Simulation summary

W4MoN5 in P-6m2, +1% uniaxial strain along [0001] / DFT-PBEsol / lattice parameter a: 2.838 Å / c-axis length: 14.50 Å / ρ: 14.80 g cm⁻³ / avg. NN distance rNN: 2.177 Å / shortest bond length from N to its first coordination sphere: 2.150 Å / longest N bond length in the first coordination shell: 2.218 Å
CoNi3Si8 in Cmmm / DFT-PBEsol / lattice parameter a: 7.576 Å / b-axis lattice constant: 10.67 Å / c-axis length: 3.795 Å / ρ: 4.976 g cm⁻³ / avg. NN distance rNN: 2.300 Å
CsGaS2-mC16, +1.2% biaxial strain in the (001) plane / DFT-PBE / lattice parameter a: 7.825 Å / b-axis lattice constant: 12.54 Å / c-axis length: 6.001 Å / ρ: 3.284 g cm⁻³ / avg. NN distance rNN: 2.681 Å / shortest bond length from Ga to its first coordination sphere: 2.325 Å; vs experiment: CsGaS2 (monoclinic KFeS2 type, chains, C2/c): a = 7.388, b = 12.128, c = 5.899 Å (single crystal, 293 K, single-crystal XRD, on the paper's own axes)
In4Sb3P in P-43m / DFT-PBEsol / lattice parameter a: 6.359 Å / ρ: 5.524 g cm⁻³ / avg. NN distance rNN: 2.682 Å
GeBiSbS4 in I-4m2 / DFT-PBE / lattice parameter a: 5.562 Å / c-axis length: 10.94 Å / ρ: 5.215 g cm⁻³ / avg. NN distance rNN: 2.754 Å
Cu2TlSe2 in I4/mmm / DFT-PBEsol / lattice parameter a: 3.783 Å / c-axis length: 14.10 Å / ρ: 8.055 g cm⁻³ / avg. NN distance rNN: 2.617 Å; vs experiment: a = 3.857, c = 14.041 Å (300 K, powder X-ray diffraction)
NdCr4C in Cmmm / DFT-PBE / lattice parameter a: 5.097 Å / b-axis lattice constant: 9.336 Å / c-axis length: 6.897 Å
ferrous chloride in R-3m, +0.75% biaxial strain in the (0001) plane / rev-vdW-DF2 / lattice parameter a: 3.497 Å / c-axis length: 17.46 Å / ρ: 3.416 g cm⁻³ / avg. NN distance rNN: 2.455 Å / shortest bond length from Fe to its first coordination sphere: 2.455 Å / longest Fe bond length in the first coordination shell: 2.455 Å; vs experiment: unstrained FeCl2 (CdCl2 type, R-3m): a = 3.579 Å, density = 3.16 g/cm³ (artificial material)
CsKGe2Br6 in Pm, -2% uniaxial strain along [100] / DFT-r2SCAN / lattice parameter a: 6.075 Å / b-axis lattice constant: 7.551 Å / c-axis length: 8.237 Å / ρ: 3.647 g cm⁻³ / avg. NN distance rNN: 2.696 Å / shortest bond length from Ge to its first coordination sphere: 2.477 Å
BiSbGa2Te6 in Pm, -2.25% uniaxial strain along [010] / PBE+D3(BJ) / lattice parameter a: 7.296 Å / b-axis lattice constant: 4.022 Å / c-axis length: 10.12 Å / ρ: 7.108 g cm⁻³ / avg. NN distance rNN: 2.874 Å / shortest bond length from Te to its first coordination sphere: 2.769 Å
stannite copper manganese tin sulfide, +1% biaxial strain in the (110) plane / DFT-PBEsol / lattice parameter a: 5.421 Å / c-axis length: 10.79 Å / ρ: 4.492 g cm⁻³ / avg. NN distance rNN: 2.314 Å / shortest bond length from S to its first coordination sphere: 2.281 Å / longest S bond length in the first coordination shell: 2.464 Å; vs experiment: unstrained Cu2MnSnS4 (tetragonal, I-42m): a = 5.506 Å, density = 4.343 g/cm³ (X-ray density)
zinc telluride in F-43m / DFT-r2SCAN / lattice parameter a: 6.112 Å / ρ: 5.614 g cm⁻³ / avg. NN distance rNN: 2.647 Å; vs experiment: a = 6.101 Å, density = 5645 kg/m³ (sphalerite)